DFT results

In₂S₃, atomically thin sheet | HSE06@PBE | electron affinity 5.6 eV
AlGa₅As₆ (No. 8) | GGA-PBEsol | density 5.021 g/cm³ | mean distance to the nearest neighbour 2.450 Å | lattice constant a 14.87 Å | lattice constant b 4.000 Å | lattice constant c 9.544 Å | β of the conventional cell 105.9 °
Ti₂SrSnO₆ (No. 38) | GGA-PBEsol | lowest optical phonon at the zone centre (negative if imaginary) -52.68 cm⁻¹
SbFeO₂F₂ (No. 15), at 8 GPa | WC | net moment 0.0 μB/atom
W₃TaN₄ (No. 164) | RPBE (remark: doubtful: it includes the strain energy of another functional's geometry) | energy of formation -0.2 eV/atom
Ga2AlSbAs2 (P3m1) | vdW-DF-C09 (remark: without LO-TO splitting) | top optical phonon 364 cm-1
SnGeO₄ (No. 65) | PBEsol0 | theoretical band gap 3.4 eV
CuCoSi₂ (No. 26), -1% biaxial strain in the (001) plane | r²SCAN | density of states within about 0.2 eV of the Fermi level 0.270 states/eV per atom
NbAlO₄ (No. 60) | SevenNet-0 (machine-learned potential) | bulk modulus 224 GPa
Rh (No. 225) | GGA-PBEsol | volume 13 Å³/atom; vs lab value: volume = 13.75 Å³/atom (diffraction)
SiGe (No. 8) | optB88-vdW (remark: doubtful: it includes the strain energy of another functional's geometry) | energy relative to the Pmma order 0.899 meV/atom
NiVAs2 (Pmn21), -0.8% uniaxial strain along [100] | GGA-PBE | theoretical band gap 0.0 eV
In₂Sc₅N₇ (No. 12), C2/m order with 38% unlike pairs | GGA-PBE | volume 12 Å³/atom
Co₇PtGe₇Si (No. 8), -3% biaxial strain in the (010) plane | GGA-PBEsol | longest distance from Co to its first shell of neighbours 3.098 Å | strain normal to the (010) plane 5.470 %
ReW (No. 65), +2% biaxial strain in the (100) plane | r²SCAN (remark: doubtful: differences from other cells or methods may come from unequal k-meshes, smearings or other settings; without LO-TO splitting) | top optical phonon 181 cm-1
MgHgPb₃Te₅ (No. 160), +2.4% uniaxial strain along [0001] | TPSS | volume 32 Å³/atom
Ga5AlNSb5 (Cm) | LAK | density of states within about 0.4 eV of the Fermi level 0.154 states/eV per atom
AlGaMn₆ (No. 65), +1.6% biaxial strain in the (001) plane | GGA-PBEsol | longest distance from Ga to its first shell of neighbours 2.678 Å | strain normal to the (001) plane -0.850 %
VGeGa (No. 43) | AM05 | energy of formation -0.3 eV/atom
Cd₅SSe₂Te₂ (No. 160), -3% biaxial strain in the (0001) plane | GGA-PBE | volume 30 Å³/atom
IrTiO₄ (No. 65) | DFT-LDA | density of states within about 0.2 eV of the Fermi level 0.364 states/eV per atom
Al₂LuLaO₆ (No. 146) | GGA-PBE | lattice constant a 5.333 Å | lattice constant c 13.13 Å | density 7.145 g/cm³ | mean distance to the nearest neighbour 1.987 Å | shortest distance from Al to its first shell of neighbours 1.900 Å | longest distance from Al to its first shell of neighbours 1.958 Å
GeP, atomically thin sheet, +2.25% biaxial strain in its plane | PET-OMAD-S (machine-learned potential) | lowest optical phonon at the zone centre (negative if imaginary) 61.11 cm⁻¹
Ta2NbMoP4 (Pm) | GGA-PBE | density of states within about 0.2 eV of the Fermi level 0.325 states/eV per atom